{"formula": "Ti3WO8", "sg": "#12", "case": "biaxial ε∥ = +1.5%, (010) plane", "xc": "PBE", "volume [Å³/atom]": 11}
{"formula": "W3TaS8", "sg": "#25", "case": "biaxial ε∥ = -1%, (010) plane", "xc": "r2SCAN+D3(BJ)", "volume [Å³/atom]": 18}
{"formula": "Bi2NiFe", "sg": "#65", "case": "uniaxial [100] strain of -1.2%", "xc": "MACE-MPA-0 (machine-learned potential)", "volume [Å³/atom]": 20}
{"formula": "VO2", "sg": "#205", "case": "at p = 8 GPa", "xc": "PET-OMat-S (machine-learned potential)", "volume [Å³/atom]": 9, "experiment": "VO2 (P21/c) at ambient pressure: volume 9.79 Å³/atom (diffraction)"}
{"formula": "RuAs", "sg": "#194", "xc": "r2SCAN", "volume [Å³/atom]": 16}
{"formula": "Ag3LiO2", "sg": "#166", "case": "at p = 7.5 GPa", "xc": "PBEsol", "volume [Å³/atom]": 14, "experiment": "Ag3LiO2 (Ibam) at ambient pressure: volume 14.10 Å³/atom (diffraction)"}
{"formula": "Cu5Mo", "sg": "#167", "case": "biaxial ε∥ = -1.5%, (0001) plane", "xc": "LDA", "volume [Å³/atom]": 12}
{"formula": "Sn3S5Se", "sg": "#156", "xc": "r2SCAN+D3(BJ)", "volume [Å³/atom]": 23}